Mo2Ge in No. 139 by r²SCAN => 300 K lattice-scattering resistivity in the basal plane 42.60 uOhm cm, phonon resistivity ρph parallel to c at T = 300 K 43.04 uOhm cm, electron-phonon coupling parameter 1.152, average distance an electron travels between collisions at 300 K 2.379 nm
Cs2NaIrCl6 in Fm-3m, +1.6% uniaxial strain along [110], other dimensions held by r²SCAN => static dielectric constant κ 6.6
Y2CS in No. 160 by WC (remark: doubtful: it includes the strain energy of another functional's geometry) => E_f -1.39 eV/atom
BaNi3O4 in No. 65, in the BaCu3O4 lattice by HSE => largest on-site spin moment 1.633 μ_B
HfZrN2O in I4mm by GGA-PBEsol => E_f -2.27 eV/atom
KBiSSe in R3m by AFQMC => cohesive energy of the solid 3.176 eV/atom
CaSiN2 (calcium silicon nitride) in No. 122 by GGA-PBEsol => cell volume per atom 11.9 Å^3/atom [experiment: CaSiN2 (Pbca): volume 12.11 Å³/atom (150 K, diffraction)]
β-PtO2 in Pnnm, -4.5% uniaxial strain along [001] by AM05 => strain energy Es 23.75 meV/atom, applied uniaxial stress (σ > 0 for tension) -15.02 GPa
CaAu2GeS2Se2 in No. 5 by MACE-MPA-0 (machine-learned potential) => cell volume per atom 27.3 Å^3/atom
CaN6 in Fddd by r²SCAN => lowest Γ-point phonon frequency excluding acoustic modes (imaginary reported as negative) 64.03 1/cm, κl,avg (300 K) 2.484 W m-1 K-1, average lattice thermal conductivity of the isotopically pure crystal at 300 K 2.486 W m-1 K-1
TiIr2Ga in No. 225 by PET-OMat-S (machine-learned potential) => cell volume per atom 14.7 Å^3/atom
KVTe3 in No. 20 by r²SCAN => lowest Γ-point phonon frequency excluding acoustic modes (imaginary reported as negative) 18.52 1/cm
Cu3Si (tricopper silicide) in No. 221 by r²SCAN => density of states within about 0.2 eV of the Fermi energy 0.271 states/eV per atom, average Fermi velocity 10.17 10⁵ m/s, direction-averaged Drude plasma frequency 8.230 eV, direction-averaged ρλ 7.854 10⁻¹⁶ Ω m²
NaIF6 in No. 148 by SevenNet-0 (machine-learned potential) (remark: doubtful: it relaxed to a cell whose proportions differ from the given one's by over 8%) => E_f -1.80 eV/atom
Ta2CSn in No. 166 by MACE-MPA-0 (machine-learned potential) => cell volume per atom 16.3 Å^3/atom
ordered ReS1.25Se0.75 in No. 156, in the W4S5Se3 lattice by r2SCAN+D3(BJ) (remark: doubtful: the cell isn't fully relaxed) => lowest Γ-point phonon frequency excluding acoustic modes (imaginary reported as negative) 14.42 1/cm